Simulation summary

Crystal  Space group  Functional  Remark  Atomic volume [Å³/atom]  experiment
tetragonal MoSi2  -  DFT-PBE  -  14  volume = 13.42 Å³/atom (diffraction)
CrOCl  Pmmn  r²SCAN+D3  -  16  -
chalcopyrite AgFeSe2  -  RPBE  -  25  -
CdI2-type MgI2  P-3m1  revTPSS  it relaxed far from the starting structure  44  volume = 34.18 Å³/atom (150 K, diffraction)
monoclinic NiP2  -  DFT-PBE  -  15  volume = 14.50 Å³/atom (diffraction)
Sm-Pd-Al compound SmPd2Al3  P6/mmm  r²SCAN0  -  18  volume = 17.76 Å³/atom (diffraction)
Heusler Ni2NbGa  Fm-3m  OFR2  -  13  -
witherite (BaCO3)  Pnma  DFT-HSE06  -  15  volume = 15.19 Å³/atom (diffraction)
barium strontium titanium oxide (BaSrTi2O6)  Fm-3m  r²SCAN+rVV10  -  12  -
lutetium silicide (LuSi)  Cmcm  HSE06+D3  -  19  -
gadolinium silicide (GdSi)  Pnma  r²SCAN+D3  -  22  volume = 22.12 Å³/atom (diffraction)
chromium boride (Cr3B4)  Immm  optB88-vdW  -  8  volume = 8.20 Å³/atom (diffraction)
V2AlC MAX phase  P63/mmc  PBE0  -  12  -
lanthanum sulfide (La3S4)  I-43d  HSEsol  -  23  volume = 23.52 Å³/atom (diffraction)
BiSeI  Pnma  r²SCANh  -  35  volume = 32.34 Å³/atom (293 K, diffraction)
pyrite-type RhSe2  Pa-3  r²SCAN+rVV10  -  18  volume = 17.84 Å³/atom (diffraction)